Experimentally, CsCu2I3 (Cmcm) has a volume of 35.30 Å³/atom (diffraction). At the r²SCAN+rVV10 level, orthorhombic CsCu$_{2}$I$_{3}$ in Cmcm shows an atomic volume of 34 Å^3/atom.
At the r²SCAN+U level, orthorhombic FeO$_{8}$SbV$_{2}$ in Imm2 shows a calculated density of 5.40 g/cm3 and a decomposition energy ΔE$_{d}$ (compound minus competing phases) of 13 meV atom⁻¹.
At the r²SCAN+U level, monoclinic AgKO$_{6}$V$_{2}$ in C2 (element: K) shows an avg. E$_{bind}$ of K in the lattice of 4.51 eV per atom, an average open-circuit voltage (OCV) for full potassium removal of 4.51 V, a volume expansion on K insertion, relative to the empty host of 29.6 % and an energy above competing phases after complete K removal of 77 meV atom⁻¹.
At the r²SCAN+D4 level, C5H2N3Cl in Cm shows a net spin moment of 0.0 μB/atom.
According to r2SCAN meta-GGA, monoclinic HgTe$_{4}$Y$_{2}$ in Pm has an atomic volume of 36 Å^3/atom.
At the r2SCAN meta-GGA level, NaAlB2O5 in P21 shows a calculated density of 2.51 g/cm3, a decomposition energy ΔE$_{d}$ (compound minus competing phases) of 41 meV atom⁻¹ and a cohesive energy per atom of 6.18 eV per atom.
According to r2SCAN meta-GGA, tetragonal CaCdCl$_{2}$F$_{2}$ in P4mm has a net spin moment of 0.0 μB/atom.
At the DFT (PBEsol) level, LaCuSnS3 in P21/m shows an E$_{form}$ of -1.1 eV per atom.
According to r²SCAN+U, monoclinic Mn$_{4}$O$_{5}$ in P2$_{1}$/m has a calculated density of 4.85 g/cm3, a decomposition energy ΔE$_{d}$ (compound minus competing phases) of 44 meV atom⁻¹ and a N(E$_{F}$) of 0.03 per eV per atom.
At the DFT (PBE) level, tetragonal ordered Zr$_{0.5}$Ti$_{2.5}$Te in P-4m2 shows an atomic volume of 18 Å^3/atom.
At the r²SCAN+rVV10 level, orthorhombic SnTe$_{4}$U in Imm2 (remark: the magnetic order is undecided) shows a net spin moment of 0.3 μB/atom.
In the lab, La2O3 (P-3m1) shows a density of 6.51 g/cm³ (theoretical full density) and a cohesive energy of 7.0141 eV per atom (0 K). According to DFT (PBE), hexagonal La2O3 in P-3m1 has a calculated density of 6.50 g/cm3, a decomposition energy ΔE$_{d}$ (compound minus competing phases) of 24 meV atom⁻¹ and a cohesive energy per atom of 6.96 eV per atom.
At the r²SCAN+D4 level, hexagonal bismuth(III) bromide in P6$_{3}$/mmc shows a net spin moment of 0.0 μB/atom.
At the r2SCAN meta-GGA level, orthorhombic O$_{7}$PuW$_{2}$ in Cmc2$_{1}$ shows an E$_{form}$ of -2.6 eV per atom.
At the r2SCAN meta-GGA level, P-aurous bromide shows an elastic shear modulus of 5 GPa and an elastic modulus of 14 GPa.
At the r²SCANh level, orthorhombic BeGe$_{2}$N$_{4}$Zn in Amm2 shows a computed energy band gap of 3.0 eV.